Simulation summary

formula & symmetry & method & remark & result & measured \\
\hline
InK5Br6 & C2/m, No. 12 & HSE06 & - & calculated band gap 4.3 eV & - \\
Ni2CaSi3 & C2/m, No. 12 & r²SCAN & - & mean interband ε″ (800–2500 nm) 36 & - \\
Na2Ru(NO)(NO2)4(OH)·2H2O & C2/m, No. 12 & r²SCAN & - & Vzz(Ru) -1.11 ×10²¹ V/m²; quadrupole asymmetry parameter for ruthenium 0.77; Ru quadrupolar coupling magnitude 12.3 MHz; highest-frequency Ru NQR line 3.38 MHz & - \\
UCa2K3S6 & C2/m, No. 12 & r2SCAN+rVV10 shifted to the HSE06 gap & - & RI (λ = 589 nm, ⊥ ab plane) 2.08; index of refraction for b-polarized light (589 nm) 2.17; refractive index na at 589 nm 2.17 & - \\
IrRh2Ni & Pmmm, No. 47 & r²SCAN & - & plasma frequency ωp 5.56 eV; root-mean-square Fermi velocity 3.81 ×10⁵ m/s; product of resistivity and mean free path 6.53 ×10⁻¹⁶ Ω m²; minimum unscreened plasma frequency 4.76 eV; largest principal value of ωp 6.55 eV; resistivity scaling figure of merit ρλ for the best axis 4.76 ×10⁻¹⁶ Ω m² & - \\
SnSrSiO5 & C2/c, No. 15 & HSE06 & - & calculated Eg^dir 5.27 eV; calculated fundamental gap including spin–orbit effects 5.07 eV; calculated direct band gap with SOC 5.27 eV & - \\
K2RbSbBr8 & P-1, No. 2 & r2SCAN+rVV10 & - & nearest-neighbour bond length d(Sb–Br) 2.60 Å; closest Br–Br contact distance 3.11 Å; nearest-neighbour bond length d(K–Br) 3.15 Å; nearest-neighbour bond length d(Rb–Br) 3.49 Å & - \\
BaLaGe & P4/nmm & r²SCAN & - & plasma frequency ωp 1.52 eV; root-mean-square Fermi velocity 2.83 ×10⁵ m/s; product of resistivity and mean free path 67.9 ×10⁻¹⁶ Ω m²; minimum unscreened plasma frequency 0.29 eV; largest principal value of ωp 1.85 eV; resistivity scaling figure of merit ρλ for the best axis 46.5 ×10⁻¹⁶ Ω m² & - \\
AgSrP & I41md, No. 109 & r²SCAN & - & r2SCAN band gap without spin-orbit coupling 0.27 eV & - \\
La5SrF17 & P1, No. 1 & r²SCAN & - & Vzz(Sr) 7.55 ×10²¹ V/m²; quadrupole asymmetry parameter for strontium 0.26; Sr quadrupolar coupling magnitude 55.6 MHz; highest-frequency Sr NQR line 9.22 MHz & - \\
ordered RbMg1.5Cd0.5F6 & R-3m, No. 166 & r²SCAN & - & nearest-neighbour bond length d(Mg–F) 1.94 Å; nearest-neighbour bond length d(Cd–F) 2.08 Å; nearest-neighbour bond length d(Rb–F) 3.03 Å & - \\
C8H24N4O20P4 & P-1, No. 2 & r2SCAN+rVV10 & - & 2p orbital population per O atom (occupied states) 4.9; centre of gravity of the occupied O 2p states with respect to the top of the valence band -2.99 eV; 2p orbital population per N atom (occupied states) 3.9; centre of gravity of the occupied N 2p states with respect to the top of the valence band -6.63 eV & - \\
SnZr2N & P63/mmc, No. 194 & r²SCAN & - & unscreened Drude plasma energy 5.41 eV; minimum principal-axis bare plasma energy ħω_p,min 3.48 eV; lowest-energy plasmon 14.70 eV; solar absorptance αs (opaque) 39 %; VLT (10 nm film) 22 %; width of the energy range where the principal components of Re ε differ in sign 0.00 eV & - \\
MgBaSi & P4/nmm, No. 129 & r²SCAN & - & V/N 28 Å^3/atom & volume 27.88 Å³/atom (diffraction) \\
InRh2U2 & P4/mbm, No. 127 & r²SCAN & - & net magnetic moment μ 0.0 μB per atom & - \\
CsPb3Br7 & C2/m & r2SCAN+rVV10 & - & energy above the convex hull 44 meV/atom; E_coh per atom 3.08 eV atom⁻¹; density 5.81 g/cm^3; formation energy with SOC -1.144 eV atom⁻¹ & - \\
Ni2ZrLa & P4/mmm, No. 123 & r²SCAN & - & Vzz(La) -22.9 ×10²¹ V/m²; quadrupole asymmetry parameter for lanthanum 0.00; La quadrupolar coupling magnitude 114 MHz; highest-frequency La NQR line 24.5 MHz; Vzz(Zr) 8.57 ×10²¹ V/m²; quadrupole asymmetry parameter for zirconium 0.00 & - \\
BaTiSe3 & C2221 & r2SCAN+rVV10 & - & average Ba Bader charge 1.52 e; average Ti Bader charge 1.68 e; average Se Bader charge -1.07 e & - \\
Sn7Co2La3 & Cmmm, No. 65 & r²SCAN & metallic, and in good metals electrons carry most of the heat & K/G 1.82; P-wave velocity VP 4.08 km s⁻¹; speed of sound (transverse waves) 2.30 km s⁻¹; average sound speed v_avg 2.56 km s⁻¹; Debye temperature (ΘD) 262 K; minimum lattice thermal conductivity κ_min 0.57 W/(m·K) & - \\
HfBaS3 & Pm-3m, No. 221 & r2SCAN+rVV10 & - & V/N 25 Å^3/atom & - \\
BiPd2Sr & Pmmn, No. 59 & r2SCAN+rVV10 & - & formation energy per atom -0.6 eV atom⁻¹ & - \\
Rb3K3HgF8 & R-3m & r²SCAN & - & electron DOS effective mass 0.90 m_0; electron effective density of states (Nc) at 300 K 2.1e+19 cm⁻³; CB1–CB2 separation 2.64 eV; mh* (DOS) 33 m_0; effective density of states for holes at T = 300 K 4.7e+21 cm⁻³; energy separation ΔE to the next valence band 0.00 eV & - \\
GaZnMg2 & Amm2, No. 38 & r²SCAN & - & real permittivity ε′ at 633 nm -22; optical dielectric constant (imaginary part, 633 nm) 40 & - \\
Al6Ag & R-3m, No. 166 & r²SCAN & - & imaginary part of the interband dielectric function at 3 eV 8.8; imaginary part of the interband dielectric function at 5 eV 1.9 & - \\